Cs4KH5 (R-3m) / LDA (remark: without LO-TO splitting) / top zone-centre optical mode: 689 cm-1
Br2 Cl1 In1 Mg1 (No. 123), +1% uniaxial strain parallel to [110] / LAK / strain energy: 0.286 meV per atom / uniaxial stress (tension positive): 0.379 GPa
N2 O1 Sc1 Ta1 (No. 26) / MACE-MPA-0 (machine-learned potential) / formation energy per atom: -1.90 eV per atom
Li1 Na1 Se2 Zn1 (No. 156) / r²SCAN / calculated direct gap Eg,dir: 1.746 eV
Mn3 Ni6 Pd2 Pt1 (No. 12) / SevenNet-0 (machine-learned potential) / bulk elastic modulus: 126 GPa
Cl1 F2 Na1 (No. 166) / r²SCAN / εs: 7.2
MnP-type palladium monosilicide, -1.2% uniaxial strain parallel to [001] / LDA / DOS near EF (about ±0.2 eV): 0.280 states/eV per atom
BaAu (P63/mmc) / optB88-vdW / cell volume per atom: 39.4 Å³/atom; vs experiment: BaAu (Pnma): volume 32.83 Å³/atom (diffraction)
Ba2 Cr1 O6 Te1 (No. 225) / PBEsol+SOC / magnetization M: 0.36 Bohr magnetons per atom
Ga1 Nb2 Sb3 (No. 115) / HISS / bulk elastic modulus: 136 GPa
Lu2 Mg1 O6 Si1 (No. 87) / GGA-PBEsol / cell volume per atom: 9.9 Å³/atom
ordered Ga0.5In0.5P (No. 12) / r²SCAN / volumetric mass density: 4.446 g/cm3 / mean nearest-neighbour distance: 2.333 Å / length of lattice vector a: 13.54 Å / b-axis length: 3.979 Å / lattice parameter c: 6.933 Å / angle β between the conventional lattice vectors a and c: 99.61 °
Be1 K2 O2 (No. 139) / MACE-MPA-0 (machine-learned potential) (remark: without LO-TO splitting) / top zone-centre optical mode: 1424 cm-1
O6 Te1 Ti1 Zn1 (No. 149) / r²SCAN / cell volume per atom: 11.1 Å³/atom
Cu2 Ga2 Y1 Zr1 (No. 187) / PET-MAD-S 1.6 (machine-learned potential) / cell volume per atom: 17.8 Å³/atom
ZrAuAl (P-6m2) / GAM / DOS near EF (about ±0.2 eV): 0.632 states/eV per atom / average band velocity magnitude at EF: 3.985 10⁵ m/s / direction-averaged Drude plasma frequency: 4.110 eV / ab-plane unscreened plasma frequency: 3.277 eV / Drude plasma frequency for light polarized along c: 5.403 eV / ρ0λ averaged over transport directions: 14.09 10⁻¹⁶ Ω m²
As2 Hg1 Na2 Rb2 (No. 166) / HSE06 / min. optical phonon freq. at Γ (imag. as negative): 29.30 cm-1
La1 Sn2 (No. 141) / r2SCAN+rVV10 / cell volume per atom: 30.5 Å³/atom
As1 K1 Na2 (No. 225) / GGA-PBEsol / hole conductivity effective mass (directional harmonic mean): 0.186 m_e / arithmetic mean of the Voigt and Reuss shear moduli: 14.19 GPa / VRH Young's modulus: 35.29 GPa / elastic stiffness c11: 37.60 GPa / elastic stiffness c12: 15.57 GPa
Ge5 S2 Sn1 Te4 (No. 8) / LAK (remark: doubtful: it includes the strain energy of another functional's geometry) / formation energy per atom: -0.03 eV per atom
FeAg2Cu (P4/mmm) / PET-OMat-S (machine-learned potential) / cell volume per atom: 14.9 Å³/atom
scheelite-type barium tungsten oxide (No. 88), P = 6 GPa / r²SCAN / calculated direct gap Eg,dir: 5.301 eV
In1 Pd1 Ti2 (No. 123) / GGA-PBEsol / min. optical phonon freq. at Γ (imag. as negative): 88.02 cm-1
MnPd2Cu (Fm-3m) / r2SCAN+rVV10 / formation energy per atom: -0.36 eV per atom